DFT results

Compound, Symmetry, Case, Method, Remark, Result, expt.
Cu2Ge2Se2TeS, Pm, -, rVV10, -, mass density 5.813 g/cc; mean nearest-neighbour distance 2.547 Å; lattice parameter a 3.945 Å; length of lattice vector b 3.835 Å; c lattice constant 11.14 Å; β (conventional cell) 91.15 deg, -
MnWP2, P-6m2, at 3 GPa, PBEsol, -, volume 13 Å³/atom, -
cubic perovskite barium zirconate, -, at 4.5 gigapascals, LDA, -, minimum optical phonon frequency ω_min at the Γ point (imaginary modes negative) 111.5 cm^-1; ⟨ε∞⟩ 4.927; directionally averaged long-wavelength refractive index 2.220; refractive index difference ne − no 0.000, BaZrO3 (Pm-3m) at ambient pressure: electronic permittivity 4
YNiP, P63/mmc, -, PBE, -, maximum local spin moment 0.000 μB, -
rock salt titanium nitride, -, -0.75% biaxial strain parallel to (001), r2SCAN, -, density of states within about 0.2 eV of the Fermi energy 0.405 states/eV per atom; avg. Fermi velocity vF 7.334 10⁵ m/s; strain energy 2.421 meV atom⁻¹; direction-averaged in-plane stress σip (positive for tension) -5.335 GPa, -
CdZnO2, P3m1, +4.5% shear strain between [0001] and [1-100], PBE0, doubtful: it includes the strain energy of another functional's geometry, strain energy 2.275 meV atom⁻¹, -
Fe2Co, "I4/mmm, tetragonal", -, PBEsol, not the ground state, density of states within about 0.2 eV of the Fermi energy 1.716 states/eV per atom; avg. Fermi velocity vF 2.483 10⁵ m/s; degree of spin polarisation around EF 35.65 %; maximum local spin moment 1.935 μB, -
Zr5AuSn3, "P6_3/mcm, hexagonal", -, SevenNet-l3i5 (machine-learned potential), -, elastic stiffness c44 34.73 GPa; Poisson's ratio from the Hill-averaged bulk and shear moduli 0.321; longitudinal sound speed in the polycrystalline material 4.373 km/s; S-wave velocity of the polycrystalline material 2.247 km/s; elastic-constant Debye temperature TD 266.7 K, -
ZrSiC2, P3m1, -0.8% biaxial strain in the (0001) plane, r2SCAN, without LO-TO splitting, highest phonon wavenumber at q = 0 (without LO–TO splitting) 845 cm^-1, -
Zr2WHfSe8, -, free-standing 2D crystal, PBEsol, -, "mean nearest-neighbour distance 2.597 Å; geometric thickness (center to center of the outermost atoms) 3.288 Å; lattice parameter a 6.206 Å; length of lattice vector b 7.203 Å; ⟨dNN⟩ (Hf site, 6-fold coordination) 2.644 Å", -
LaZnPO, "P4/nmm, tetragonal", -, PBE, -, lattice parameter a 4.045 Å; c lattice constant 8.952 Å; mass density 5.696 g/cc; mean nearest-neighbour distance 2.436 Å; minimum first-shell distance around O 2.374 Å; longest O–X distance (X = first-shell neighbor) 2.374 Å, "a = 4.04, c = 8.908 Å (powder)"
bismuth scandate, "P3m1, trigonal", -, PBE, -, "mean nearest-neighbour distance 2.224 Å; lattice parameter a 3.588 Å; c lattice constant 6.185 Å; ⟨dNN⟩ (Bi site, 7-fold coordination) 2.483 Å", -
vanadium diselenide, -, "free-standing 2D crystal, at the lattice parameters of VS2", LDA, -, minimum optical phonon frequency ω_min at the Γ point (imaginary modes negative) 148.5 cm^-1, -
SnSi6C7, "R3m, rhombohedral", "ε_[1-100] = +1.5%, uniaxial", PBEsol, -, c lattice constant 54.23 Å; mass density 3.928 g/cc; mean nearest-neighbour distance 1.899 Å; minimum first-shell distance around C 1.844 Å; longest C–X distance (X = first-shell neighbor) 2.048 Å; mean transverse strain ε_trans -0.234 %, -
KCoO2, "I-4, tetragonal", +0.75% biaxial strain parallel to (001), PBE, -, magnetic moment 0.0 μB/atom, -
Cd3SSeTe, P3m1, -, SevenNet-0 (machine-learned potential), without LO-TO splitting, highest phonon wavenumber at q = 0 (without LO–TO splitting) 245 cm^-1, -
InAlO3, "R-3c, rhombohedral", -, PBE, -, bulk modulus K 181 GPa, -
In2AsAlN4, "Pm, monoclinic", -, PET-OMat-S (machine-learned potential), -, bulk modulus K 109 GPa, -
CdCoGaO4, Pnma, -, r2SCAN, -, "computed band gap on the k-point mesh, which may exceed the true gap (0 if below 0.1 eV) 1.47 eV", -
PbHgTe2, "P3m1, trigonal", -, r2SCAN+rVV10, -, effective mass of electrons 0.29 m0, -
layered perovskite Sr2MoO4, I4/mmm, +1.2% uniaxial strain along [100], PBEsol, -, density of states within about 0.2 eV of the Fermi energy 0.382 states/eV per atom; strain energy 1.606 meV atom⁻¹; σ_uniaxial (tensile > 0) 3.030 GPa, -
Ir2PtPdSi4, "Pm, monoclinic", +0.8% biaxial strain parallel to (001), PBEsol, -, volume 15 Å³/atom, -
ordered ZnS0.75Se0.25, "P3m1, trigonal", -, PBEsol, without LO-TO splitting, highest phonon wavenumber at q = 0 (without LO–TO splitting) 337 cm^-1, -
sodium ferrite, "R-3m, rhombohedral", (11-20)-layered antiferromagnetic order, rev-vdW-DF2, doubtful: it includes the strain energy of another functional's geometry, energy relative to the ferromagnetically initialized state 30.35 meV per Fe atom, -
ordered Si0.5Ge0.5, "R-3m, rhombohedral", "ε_[11-20] = +1%, uniaxial", PBEsol, -, computed minimum direct energy gap 0.744 eV, -
fcc copper, -, -, WC, -, bulk modulus K 179 GPa, bulk modulus 137.8 GPa
ordered W0.25Mo0.75SSe, "P3m1, trigonal", "(0001)-plane biaxial strain: +2%, cell clamped out of plane", PBE+D3(BJ), -, mh* (harmonic average over directions) 0.807 m0; strain energy 11.03 meV atom⁻¹; direction-averaged in-plane stress σip (positive for tension) 4.775 GPa, -
NiHgF3, "Pm-3m, cubic", ferromagnetically ordered, HSE06, -, computed Eg 0.0 eV, -
lutetium tantalate, "Cmmm, orthorhombic", -, r2SCAN, doubtful, effective mass of electrons 0.90 m0, -
ordered HfS0.25Se1.5Te0.25, "P3m1, trigonal", -, LDA (VWN), -, density of states within about 0.4 eV of the Fermi energy 0.156 states/eV per atom, -
Ca3Ga2O5Cl2, "I4/mmm, tetragonal", -, PBE+D3(BJ), -, lattice parameter a 3.829 Å; c lattice constant 23.14 Å; mass density 4.018 g/cc; mean nearest-neighbour distance 2.221 Å, -
ordered SnS1.5Se0.5, "P3m1, trigonal", at 2 gigapascals, rev-vdW-DF2, -, computed minimum direct energy gap 0.869 eV, -